Calculated properties

MACE-MPA-0 (machine-learned potential) predicts that MAX-phase Mo2GaC ((0001) plane strained biaxially by +1%) has a V/N of 13 Å³ per atom.
Measurements on unstrained Ti (P63/mmc) find a volume of 17.66 Å³/atom (diffraction). GFN1-xTB (tight binding) gives alpha-titanium (-1.6% strain applied along the [1-100] axis) a V/N of 18 Å³ per atom.
As measured, unstrained Y2O3 (Ia-3) has a volume of 14.81 Å³/atom (diffraction). DFT-PBEsol predicts that A-type yttrium oxide (P-3m1, trigonal) ((0001) plane strained biaxially by +1.6%) has a V/N of 13 Å³ per atom.
MACE-MPA-0+D3(BJ) (machine-learned potential) gives In3Ga3SeS2Te3 (P1, triclinic) a V/N of 27 Å³ per atom.
LAK gives titanium arsenide (P63/mmc, hexagonal) (+3% strain applied along the [11-20] axis) a V/N of 18 Å³ per atom.
rVV10 predicts that Pb3S2Se (Immm, orthorhombic) has a V/N of 28 Å³ per atom.
OFR2 predicts that Ga3AlBi3N (Pmm2, orthorhombic) has a V/N of 23 Å³ per atom.
DFT-r2SCAN predicts that NiNbAl2 (P4/mmm, tetragonal) has a V/N of 14 Å³ per atom.